TlBa2AlS4 (Pnma)
functional: HSE06
calculated bandgap energy: 3.81 eV

V3S4 (P6_3/m)
functional: r2SCAN
crystallographic density Dx: 3.62 g cm⁻³
decomposition energy ΔEd (compound minus competing phases): 47 meV/atom
E_coh per atom: 4.95 eV per atom

Nb12Al4SiC6P (P-6)
functional: r2SCAN
formation energy per atom: -0.60 eV per atom

Y3NbO7 (P1)
functional: HSE06
calculated bandgap energy: 4.63 eV

SrHg3Ti4O12 (Im-3)
functional: HSE06
calculated minimum direct energy gap: 3.06 eV
calculated band gap in the presence of spin-orbit coupling: 2.98 eV

W4Mo5Se6S36 (P3)
functional: HSE06+D3
average volume per atom: 22.8 Å3/atom

sulvanite-type Cu3TaS4 (P-43m)
functional: r2SCAN
average volume per atom: 20.7 Å3/atom

Ca6Cu5AuBiP5 (P-62m)
functional: r2SCANh
net magnetic moment μ: 0.00 μ_B/atom

SbPS4 (P-1)
functional: r2SCAN+rVV10
calculated bandgap energy: 2.19 eV

RbAu (F-43m)
functional: r2SCAN+rVV10
average volume per atom: 56.6 Å3/atom
measured: RbAu (Pm-3m): volume = 34.64 Å³/atom (diffraction)

Cd2SnGeN4 (Pmn21)
functional: r2SCAN
formation energy per atom: 0.04 eV per atom

Ca4Cd2As2Te3 (P-3m1)
functional: HSE06
calculated minimum direct energy gap: 1.54 eV
calculated band gap in the presence of spin-orbit coupling: 1.34 eV

BaZnSiO4 (P6_3), Co replacing Zn (Co_{Zn})
functional: the study of a defect (r2SCAN, against HSE06's band edges)
E_form (mid-gap Fermi level, growth conditions favoring the defect): 0.29 eV

Pt2SnBi (P-6m2)
functional: r2SCAN+rVV10
crystallographic density Dx: 13.98 g cm⁻³
decomposition energy ΔEd (compound minus competing phases): 26 meV/atom
E_coh per atom: 4.98 eV per atom
DOS at the Fermi level: 0.36 per eV per atom

ThP2O7 (P2_12_12_1)
functional: r2SCAN
EST (electron): 1.22 eV
depth of the electron polaron state below the conduction band minimum: 2.53 eV
depth of the small electron polaron state localised on thorium: 2.53 eV

Nd2HfBO2N3 (Pnma)
functional: r2SCAN
crystallographic density Dx: 7.98 g cm⁻³
decomposition energy ΔEd (compound minus competing phases): 238 meV/atom